Simulation summary

We ran PET-MAD-S 1.6 (machine-learned potential) on In4PbS3 (No. 139) (remark: without LO-TO splitting) and found that its top zone-centre optical mode is 191 cm-1.
When Sr2Ag2NiO2Se2 (No. 139) is calculated with GGA-PBEsol (remark: without LO-TO splitting), the top zone-centre optical mode is 431 cm-1.
We ran HSE on quaternary Heusler MnCoNiSn (F-43m) (-0.5% biaxial strain in the (001) plane) (remark: without LO-TO splitting) and found that its top zone-centre optical mode is 233 cm-1.
We ran HSE on nickel monogermanide (No. 129) (on the lattice of NiSi) (remark: without LO-TO splitting) and found that its top zone-centre optical mode is 337 cm-1.
We ran HSE on Nb6TaZn (I4/mmm) (remark: without LO-TO splitting) and found that its top zone-centre optical mode is 221 cm-1.
We ran SevenNet-l3i5 (machine-learned potential) on RhCo2Al4 (R-3m) (remark: without LO-TO splitting) and found that its top zone-centre optical mode is 346 cm-1.
We ran r²SCAN on SrHfAs2O8 (No. 164) (remark: without LO-TO splitting) and found that its top zone-centre optical mode is 1006 cm-1.
When RbSbO2 (No. 15) is calculated with GGA-PBEsol (remark: without LO-TO splitting), the top zone-centre optical mode is 604 cm-1.
We ran r²SCAN on BaBiAsO6 (No. 149) (remark: without LO-TO splitting) and found that its top zone-centre optical mode is 658 cm-1.
When MoPt2-type VPt2 (-0.75% biaxial strain in the (010) plane) is calculated with SG4 (remark: without LO-TO splitting), the top zone-centre optical mode is 240 cm-1.
We ran GGA-PBEsol on Heusler TiCu2Al (+0.8% biaxial strain in the (001) plane) (remark: without LO-TO splitting) and found that its top zone-centre optical mode is 299 cm-1.
When indium(II) sulfide (No. 166) is calculated with r2SCAN+D3(BJ) (remark: without LO-TO splitting), the top zone-centre optical mode is 298 cm-1. Experiment gives InS (Pnnm) a highest zone-centre phonon of 317.6 cm⁻¹ (single crystal, 300 K, Raman scattering).
We ran HSE on Li2BaCaSb2 (No. 164) (remark: without LO-TO splitting) and found that its top zone-centre optical mode is 362 cm-1.
When InGeS3 (No. 12) (-3% biaxial strain in the (001) plane) is calculated with r2SCAN+D3(BJ) (remark: without LO-TO splitting), the top zone-centre optical mode is 446 cm-1.
When Hf2Cr3Mn (No. 166) is calculated with HSE (remark: without LO-TO splitting), the top zone-centre optical mode is 352 cm-1.
When HfNb2Mo3 (P4/mmm) is calculated with PET-OMAD-S (machine-learned potential) (remark: without LO-TO splitting), the top zone-centre optical mode is 230 cm-1.
When V2Mn (No. 139) is calculated with GGA-PBEsol (remark: without LO-TO splitting), the top zone-centre optical mode is 361 cm-1.
When Mg2SnPbS2Se2 (No. 8) (+2% uniaxial strain along [001]) is calculated with r²SCAN (remark: without LO-TO splitting), the top zone-centre optical mode is 276 cm-1.
We ran PET-MAD-S 1.6 (machine-learned potential) on HfTaCu (P4/nmm) (remark: without LO-TO splitting) and found that its top zone-centre optical mode is 176 cm-1.
When CdZn5O6 (No. 21) is calculated with r²SCAN (remark: without LO-TO splitting), the top zone-centre optical mode is 541 cm-1.
We ran SevenNet-0 (machine-learned potential) on AuFeO2 (No. 166) (remark: without LO-TO splitting) and found that its top zone-centre optical mode is 468 cm-1.
We ran GGA-PBEsol on W3TaGeSi7 (No. 99) (remark: without LO-TO splitting) and found that its top zone-centre optical mode is 444 cm-1.
We ran GGA-PBEsol on MoSi2-type Au2Al (+0.5% biaxial strain in the (001) plane) (remark: without LO-TO splitting) and found that its top zone-centre optical mode is 195 cm-1.
When KYS2 (No. 166) (+2% biaxial strain in the (11-20) plane, other dimensions held) is calculated with PET-OMAD-S (machine-learned potential) (remark: without LO-TO splitting), the top zone-centre optical mode is 257 cm-1.
We ran SevenNet-l3i5 (machine-learned potential) on Zr2Fe2Al (No. 71) (-3% uniaxial strain along [100]) (remark: without LO-TO splitting) and found that its top zone-centre optical mode is 304 cm-1.
When Ru2NiAl3 (No. 164) (+4.5% biaxial strain in the (0001) plane) is calculated with GGA-PBEsol (remark: without LO-TO splitting), the top zone-centre optical mode is 381 cm-1.
We ran GGA-PBEsol on Sc2TiNbGe2 (No. 115) (remark: without LO-TO splitting) and found that its top zone-centre optical mode is 309 cm-1.
When CdZn4S3Te2 (No. 160) (+1.5% biaxial strain in the (11-20) plane, other dimensions held) is calculated with HSE (remark: without LO-TO splitting), the top zone-centre optical mode is 319 cm-1.
When Ti5Ta (No. 189) is calculated with GGA-PBEsol (remark: without LO-TO splitting), the top zone-centre optical mode is 274 cm-1.
When Sn5Si7 (No. 156) is calculated with PET-OMAD-S (machine-learned potential) (remark: without LO-TO splitting), the top zone-centre optical mode is 444 cm-1.
We ran GGA-PBEsol on In3Al2P5 (No. 44) (remark: without LO-TO splitting) and found that its top zone-centre optical mode is 424 cm-1.
When La3TeS2 (No. 164) is calculated with HSE (remark: without LO-TO splitting), the top zone-centre optical mode is 262 cm-1.